Calculated properties

Crystal	Symmetry	Case	Method	Remark	Result	lab value
Ag8Pb	I4/mmm	-	AM05	doubtful: the k-mesh, or the interpolation on it, may be too coarse	density of states within about 0.2 eV of the Fermi level 0.233 states/eV per atom	-
MgCd3Nb4Bi4	Amm2	-	PET-OMat-S (machine-learned potential)	-	volume 23.8 Å³/atom	-
2H-NbSe2	P63/mmc	-	RPA@r2SCAN	doubtful: a label or description may not fit the structure that was computed	formation energy -0.94 eV/atom	-
La₂Hf₂O₅Se₂	I4/mmm	biaxially strained by +1.5% in the (001) plane	SevenNet-0 (machine-learned potential)	-	volume 18.9 Å³/atom	-
La3Pd4Ga4	Immm	-	DFT (PBEsol)	without LO-TO splitting	highest zone-center phonon 215 cm-1	-
TlCoF₆ (thallium cobalt fluoride)	R3̄	-	PBEsol+U	-	spin polarisation near the Fermi level -100 %; largest spin moment on one atom 3.286 μB	-
WSi₂ (tungsten silicide)	Pnma	biaxially strained by +1.6% in the (001) plane	DFT (PBEsol)	-	volume 14.4 Å³/atom	unstrained WSi2 (I4/mmm): volume = 13.48 Å³/atom (diffraction)
intermetallic MnCoPd₂Pt₈	I4mm	-	DFT (r2SCAN)	-	volume 14.9 Å³/atom	-
BaSrNH	Cm	-	PBEsol+D3(BJ)	-	computed smallest direct gap 1.843 eV	-
AlBN2	P3m1	-	DFT-LDA	-	bulk modulus 258 GPa	-
3R-Ta2CS2	R-3m	+3% biaxial strain in the (0001) plane	r2SCAN+D3(BJ)	-	lattice constant a 3.372 Å; lattice constant c 25.06 Å; density 8.845 g/cm³; mean distance to the nearest neighbour 2.357 Å; shortest distance from C to its first shell of neighbours 2.265 Å; longest distance from C to its first shell of neighbours 2.265 Å	unstrained Ta2CS2 (tetradymite type, R-3m): a = 3.276, c = 25.62 Å (high-temperature phase)
Na₃ClBr₂	P3̄m1	-	DFT (PBEsol)	without LO-TO splitting	highest zone-center phonon 213 cm-1	-
CaAuSb (calcium gold antimonide)	P6₃mc	-	LAK	-	density of states within about 0.2 eV of the Fermi level 0.045 states/eV per atom	-
CsRbK₂Pt₂Te₄	C2	-	DD-r2SCANH+SOC	-	computed smallest direct gap 2.373 eV	-
HfZr₂TiO₈ (hafnium zirconium titanium oxide)	I4/mmm	-	DFT (PBEsol)	-	median energy of the optical transitions 7.155 eV	-
HfZr₄N₅ (hafnium zirconium nitride)	I4/mmm	biaxially strained by -2.4% in the (001) plane	LAK	-	computed band gap 0.00 eV	-
Sr2AgO2I	R-3m	-	DFT (r2SCAN)	-	formation energy -2.11 eV/atom	-
Mo2VReS8	Imm2	+2.4% biaxial strain in the (010) plane, other dimensions held	r2SCAN+D3(BJ)	-	mean distance to the nearest neighbour 2.391 Å; shortest distance from Re to its first shell of neighbours 2.387 Å; longest distance from Re to its first shell of neighbours 2.393 Å	-
KSbBr₄	C2/m	-	SevenNet-0+D3(BJ) (machine-learned potential)	without LO-TO splitting	highest zone-center phonon 150 cm-1	-
Cr₆AlSi (chromium aluminum silicide)	P4/mmm	-	WC	doubtful	density of states within about 0.2 eV of the Fermi level 0.555 states/eV per atom; spin polarisation near the Fermi level -67.52 %; largest spin moment on one atom 1.784 μB	-
Ni8CuAu3	P-6m2	-	DFT (r2SCAN)	-	magnetic moment 0.44 μB/atom	-
Sr₂CuO₂I	R3̄m	-	DFT (PBEsol)	-	formation energy -2.05 eV/atom	-
UReB₃ (uranium rhenium boride)	P6₃/mmc	[112̄0] axis strained by +2.4%, remaining dimensions unchanged	hybrid DFT (HSE06)	doubtful: the average over energy may be far from the value at the Fermi level itself, and can even change the other way	density of states within about 0.2 eV of the Fermi level 0.286 states/eV per atom	-
In₃Ga₂As₅ (indium gallium arsenide)	I4̄m2	-	hybrid DFT (HSE06)	-	computed band gap 0.58 eV	-
Mg2PbHg4Se7	R3m	at 1 GPa	hybrid DFT (HSE06)	-	computed band gap 0.72 eV	-
PbMgSeTe	P2/m	-	hybrid DFT (HSE06)	-	computed smallest direct gap 0.873 eV	-
C10H3Br2Cl2IN2	P1	at 2 GPa	rVV10	-	computed smallest direct gap 2.802 eV	-
COSe	R3m	biaxially strained by +3% in the (101̄0) plane	DFT-LDA	-	computed band gap 3.50 eV	-
intermetallic Y₄Au₃Zn	P4/mmm	biaxially strained by -3% in the (001) plane	r2SCAN+SOC	-	density of states within about 0.2 eV of the Fermi level 0.568 states/eV per atom; mean in-plane stress, positive in tension -3.892 GPa	-
ReFe4Co4Ni	P4mm	-	OFR2	doubtful: it includes the strain energy of another functional's geometry	formation energy -0.01 eV/atom	-
SnClI	Pnma	-0.5% uniaxial strain along [010]	HSE06@PBE	-	computed smallest direct gap 3.130 eV	-
intermetallic TaMoCo₄Al₂	P4/mmm	biaxially strained by -0.75% in the (001) plane	DFT (r2SCAN)	-	computed band gap 0.00 eV	-